{"compound": "MoP (10-10) (P-6m2)/BaSiO3 (001) (P2_12_12_1)", "method": "r2SCAN+rVV10 with HSE06 band edges", "remark": "this method failed a lab check: a barrier's change between two metals on one substrate", "Schottky barrier to the conduction band [eV]": 3.68, "Schottky barrier to the valence band [eV]": 2.78}
{"compound": "MnAl3", "space_group": "I4/mmm", "system": "(112) surface, no spin", "method": "DFT (r2SCAN)", "surface energy σ [J m⁻²]": 0.89}
{"compound": "Mg2NF (001) (I4_1/amd) with an InP (100) (F-43m) overlayer", "method": "r2SCAN+rVV10", "interfacial work of separation [J m⁻²]": 1.21, "minimum interfacial distance [Å]": 2.23, "interfacial dipole [eV]": 1.19}
{"compound": "LaCuO2 (01-12) (R-3m) with a TaRu (110) (P4/mmm) overlayer", "method": "r2SCAN+rVV10", "remark": "this method failed a lab check: work of separation", "interfacial work of separation [J m⁻²]": 2.55}
{"compound": "SrZrO3/KTaO3 on KNbO3(001)", "method": "a dielectric-dependent hybrid with spin–orbit coupling", "remark": "this method failed a lab check: barrier for electrons", "conduction band step from SrZrO3 to KTaO3 [eV]": -1.91}
{"compound": "Al2Pt2Sr", "space_group": "I4/mmm", "method": "DFT (r2SCAN)", "mass per unit volume [g cm⁻³]": 8.91, "energy above the convex hull of competing phases [meV atom⁻¹]": -32, "cohesive energy [eV/atom]": 5.14, "N(EF) [per eV per atom]": 0.41}
{"compound": "HfN (100) (Fm-3m)/ZrSe2 (0001) (P-3m1), fit 2", "method": "r2SCAN+rVV10 with HSE06 band edges", "remark": "this method failed a lab check: a barrier's change between two metals on one substrate", "Schottky barrier to the conduction band [eV]": 0.135, "Schottky barrier to the valence band [eV]": 0.710}
{"compound": "In3Sr on amorphous SiO2", "method": "r2SCAN with HSE06 band edges", "remark": "a learned potential made the glass; doubtful", "Schottky barrier to the valence band [eV]": 6.10}
{"compound": "RuAs2 (001) (Pnnm)/HfO2 (111) (Fm-3m) heterointerface, fit 2", "method": "r2SCAN+rVV10 with HSE06 band edges", "valence band step from HfO2 to RuAs2 [eV]": 3.14, "conduction band step from HfO2 to RuAs2 [eV]": -1.30}
{"compound": "HfS2 (0001) (P-3m1) with a Si3N4 (0001) (P6_3/m) overlayer", "method": "r2SCAN+rVV10", "interfacial work of separation [J m⁻²]": 0.338, "minimum interfacial distance [Å]": 2.80, "interfacial dipole [eV]": 0.747}
{"compound": "RbF (100) (Fm-3m)/Bi2OS2 (001) (P4/nmm) heterointerface", "method": "r2SCAN+rVV10 with HSE06 band edges", "valence band step from Bi2OS2 to RbF [eV]": -3.36, "conduction band step from Bi2OS2 to RbF [eV]": 3.44}
{"compound": "LaRhO3 (001) (Pnma)/InGaP2 (100) (P-4m2) [zincblende (110)] heterointerface", "method": "r2SCAN+rVV10 with HSE06 band edges", "valence band step from InGaP2 to LaRhO3 [eV]": -0.491, "conduction band step from InGaP2 to LaRhO3 [eV]": -0.125}
{"compound": "tsumoite (BiTe)", "method": "DFT (LDA)", "cell volume per atom [Å³/atom]": 32.8, "measured": "volume 33.94 Å³/atom (diffraction)"}
{"compound": "TaN (10-10) (P-6m2)/ZnSiAs2 (101) (I-42d)", "method": "r2SCAN+rVV10 with HSE06 band edges", "remark": "this method failed a lab check: a barrier's change between two metals on one substrate", "Schottky barrier to the conduction band [eV]": 1.50, "Schottky barrier to the valence band [eV]": 0.198}
{"compound": "P63/mmc Ti2InN(0001) on P63/mmc SrIn2P2(0001)", "method": "r2SCAN+rVV10 with HSE06 band edges", "remark": "this method failed a lab check: a barrier's change between two metals on one substrate", "Schottky barrier to the conduction band [eV]": 0.991, "Schottky barrier to the valence band [eV]": 0.0117}
{"compound": "Co2Si (001) (Pnma)/InSe (0001) (R3m)", "method": "r2SCAN+rVV10 with HSE06 band edges", "remark": "this method failed a lab check: a barrier's change between two metals on one substrate", "Schottky barrier to the conduction band [eV]": 0.577, "Schottky barrier to the valence band [eV]": 0.547}
{"compound": "Cu2ZnSnSe4 (100) (I-4) with a Zr (0001) (P6_3/mmc) overlayer", "method": "r2SCAN+rVV10", "minimum interfacial distance [Å]": 2.62, "interfacial dipole [eV]": -0.588}
{"compound": "MgCl2 on WS2", "method": "HSE06 with r2SCAN's spin-orbit shift", "calculated band gap Eg of WS2 [eV]": 2.04, "calculated band gap Eg of MgCl2 [eV]": 7.44}
{"compound": "ScS (100) (Fm-3m) with a NiGe (001) (Pnma) overlayer", "method": "r2SCAN+rVV10", "interfacial work of separation [J m⁻²]": 1.45, "minimum interfacial distance [Å]": 2.64, "contact potential Vc [eV]": 1.81}
{"compound": "Pnma Sr2Ge(100) on Pnma Sr2Si(100), fit 2", "method": "r2SCAN+rVV10", "interfacial work of separation [J m⁻²]": 1.44, "minimum interfacial distance [Å]": 3.23, "interfacial dipole [eV]": 0.0426}
{"compound": "BiITe on InSe", "method": "r2SCAN+rVV10 with HSE06 band edges", "conduction band step from InSe to BiITe [eV]": -0.564}
{"compound": "I4/mcm SrS2(100) on P4mm BaTiO3(100), fit 2", "method": "r2SCAN+rVV10", "interfacial work of separation [J m⁻²]": 1.10, "minimum interfacial distance [Å]": 2.45, "interfacial dipole [eV]": 0.577}
{"compound": "P63/mmc Tb(0001) on Im-3m Mo(110)", "method": "r2SCAN+rVV10", "interfacial work of separation [J m⁻²]": 3.53, "minimum interfacial distance [Å]": 2.77, "contact potential Vc [eV]": -1.32}
{"compound": "P-6m2 ZrTe(11-20) on P3121 BaZnO2(10-10)", "method": "r2SCAN+rVV10 with HSE06 band edges", "remark": "this method failed a lab check: a barrier's change between two metals on one substrate", "Schottky barrier to the conduction band [eV]": 0.942, "Schottky barrier to the valence band [eV]": 3.04}